PBE0@PBE gives fluorite-type MgF₂ (-2% uniaxial strain along [110]) a theoretical Eg (direct) of 9.760 eV. In the lab, unstrained MgF2 (P42/mnm) shows an optical gap of 11.8 eV (single crystal). GGA-PBEsol gives rhombohedral ScInAl₂O₆ (scandium indium aluminum oxide) (R3) (+1% biaxial strain in the (10-10) plane) (remark: doubtful) a harmonic mean of the directional hole effective masses of 2.101 mₑ. PET-OMat-S (machine-learned potential) gives an atomically thin sheet of Sb2 Se1 Te2 (+1% biaxial strain in its plane) an elastic strain energy of 1.358 meV atom⁻¹ and a mean normal membrane stress (tension positive) of 0.676 N/m. GGA-PBE gives tetragonal TaTiC₂ (tantalum titanium carbide) (P4/mmm) (+2.4% uniaxial strain along [100], other dimensions held) a mean density of states in a window of roughly ±0.2 eV centred on EF of 0.308 states/eV per atom, a mean Fermi velocity ⟨vF⟩ of 6.826 10⁵ m/s, an elastic strain energy of 10.30 meV atom⁻¹ and a uniaxial stress (tension positive) of 12.55 GPa. GGA-PBE predicts that gamma-TiCu (P4/nmm) has a volume per atom of 14.5 Å^3/atom. In the lab, it shows a volume of 14.22 Å³/atom (diffraction). r²SCAN gives orthorhombic ZnSnN₂ (Pna2₁) an enthalpy of formation of -0.09 eV per atom. SevenNet-l3i5 (machine-learned potential) predicts that TaCoIr (Imma) has a bulk modulus B0 of 303 GPa. HSE06@PBE predicts that Ga5AlPAs5 (P3m1) (+1% uniaxial strain along [1-100]) has a theoretical E_gap of 1.13 eV. LDA predicts that orthorhombic Ta-Re compound TaRe (Cmmm) (+0.5% uniaxial strain along [010]) has a volume per atom of 15.6 Å^3/atom. LDA gives monoclinic SnGe₁₃ (tin germanide) (Cm) (-1% biaxial strain in the (010) plane) a volume per atom of 22.2 Å^3/atom. GGA-PBEsol gives trigonal InScN₂ (indium scandium nitride) (P3m1) (+1% biaxial strain in the (0001) plane) an electron effective mass of 0.19 mₑ. LDA predicts that tetragonal Ag₂AlGaSe₄ (silver aluminum gallium selenide) (I4̄) has an electron effective mass of 0.08 mₑ. rev-vdW-DF2 gives orthorhombic F2 Ge1 (P2₁2₁2₁) an enthalpy of formation of -2.18 eV per atom. Experiment gives it a formation enthalpy of -157.35 kcal/mol (298 K). GGA-PBE predicts that monoclinic Ge1 N8 Si3 Sn2 (Pm) (+1.2% uniaxial strain along [001]) (remark: doubtful) has a harmonic mean of the directional hole effective masses of 2.468 mₑ. GGA-PBE gives a sheet of WMoS4 (+0.75% uniaxial strain along a shortest lattice vector) an a-axis lattice constant of 3.210 Å, a lattice constant b of 5.509 Å, an average nearest-neighbour interatomic distance of 2.414 Å, a thickness t measured between outermost atomic centres of 3.127 Å, a shortest bond length from Mo to its first coordination sphere of 2.418 Å and a longest Mo–neighbour distance in the first coordination sphere of 2.419 Å. RPBE predicts that orthorhombic ZrTiGe₂ (zirconium titanium germanide) (Amm2) (-1% biaxial strain in the (001) plane) has a theoretical E_gap of 0.00 eV. LDA gives Cu2OSe (C2) an enthalpy of formation of -0.36 eV per atom. PET-OMAD-S (machine-learned potential) gives rhombohedral As1 Ga1 In4 Sb4 (R3m) a volume per atom of 32.1 Å^3/atom. vdW-DF-C09 predicts that hexagonal NbWS₄ (niobium tungsten sulfide) (P6̄m2) (-1.6% biaxial strain in the (0001) plane) has a mean density of states in a window of roughly ±0.2 eV centred on EF of 0.418 states/eV per atom, an elastic strain energy of 8.230 meV atom⁻¹ and a mean in-plane stress σ∥ (positive = tensile) of -4.772 GPa. GGA-PBE predicts that orthorhombic O4 Si1 Ti1 (Cmmm) (-0.5% biaxial strain in the (001) plane) has an a-axis lattice constant of 6.263 Å, a lattice constant b of 6.328 Å, a unit cell dimension c of 2.811 Å, a mass per unit volume of 4.173 g/cm3, an average nearest-neighbour interatomic distance of 1.836 Å and a shortest bond length from Ti to its first coordination sphere of 1.924 Å. GGA-PBE predicts that Ta2W2C3N (Fmm2) has a longest N–neighbour distance in the first coordination sphere of 2.234 Å. PBE0@PBE predicts that hexagonal Al2 C1 O1 (P6̄m2) (at 9 GPa) has a theoretical E_gap of 3.91 eV. GGA-PBEsol gives NaSb (P4/mmm) (+1% biaxial strain in the (001) plane) (remark: without LO-TO splitting) a maximum zone-center phonon frequency (no LO-TO splitting) of 179 cm-1. GGA-PBEsol predicts that Pb3GeTeSe3 (Cm) (remark: doubtful) has a volume per atom of 29.8 Å^3/atom. r²SCAN gives rhombohedral Li2 Na2 O1 Te1 (R3m) (remark: doubtful) a harmonic mean of the directional hole effective masses of 0.569 mₑ. WC gives an atomically thin sheet of Br1 I1 Ni1 (on the lattice of NiClI) (remark: doubtful) an electron affinity (EA) of 4.65 eV. r2SCAN+rVV10 predicts that Pb3ZrTi2O9 (Cmmm) (at 8 GPa) has a theoretical Eg (direct) of 2.431 eV. r²SCAN gives monoclinic Ge2 N8 Si3 Sn1 (Pm) (-2.4% biaxial strain in the (010) plane) a static dielectric constant ε0 of 10.0. GGA-PBEsol predicts that Nb2CN (R-3m) has a volume per atom of 10.8 Å^3/atom. PET-MAD-S 1.6 (machine-learned potential) predicts that orthorhombic Ti₃CoPd₂Ge₃ (titanium cobalt palladium germanide) (Amm2) (+1% uniaxial strain along [001]) has an elastic strain energy of 0.817 meV atom⁻¹ and a uniaxial stress (tension positive) of 1.668 GPa. GGA-PBEsol gives marcasite FeS₂ (Pnnm) a min. optical phonon freq. at Γ (imag. as negative) of 208.9 cm-1. r2SCAN+rVV10 gives γ-InSe (R3m) (+1% biaxial strain in the (0001) plane) (remark: without LO-TO splitting) a maximum zone-center phonon frequency (no LO-TO splitting) of 224 cm-1. Measurements on unstrained InSe (γ (3R), R3m) find a highest zone-centre phonon of 225 cm⁻¹ (single crystal, A1 nonpolar mode, Raman scattering).